{"formula": "YbMg2Cu9", "sg": "P6_3/mmc", "xc": "r²SCAN", "average volume per atom [Å³ per atom]": 14.2}
{"formula": "Ca2BiGaO6", "sg": "P2_1/c", "xc": "r²SCAN", "average volume per atom [Å³ per atom]": 12.2}
{"formula": "Hf2TiNi3PdAs4", "sg": "Pm", "xc": "r²SCAN", "average volume per atom [Å³ per atom]": 15.9}
{"formula": "MnRh3Al4", "sg": "Pmmm", "xc": "r²SCAN", "average volume per atom [Å³ per atom]": 13.4}
{"formula": "Tl2Ho2USe6", "sg": "C2/m", "xc": "r2SCAN+rVV10", "average volume per atom [Å³ per atom]": 30.7}
{"formula": "C8H9NO3", "sg": "P2_1", "xc": "r2SCAN+rVV10", "average volume per atom [Å³ per atom]": 9.0, "expt.": "volume = 9.57 Å³/atom (193 K, diffraction)"}
{"formula": "Mg3Pt2Ga3", "sg": "Cmcm", "xc": "r²SCAN", "average volume per atom [Å³ per atom]": 17.8}
{"formula": "LiBaGdO3", "sg": "Cmcm", "xc": "r²SCAN", "average volume per atom [Å³ per atom]": 15.1}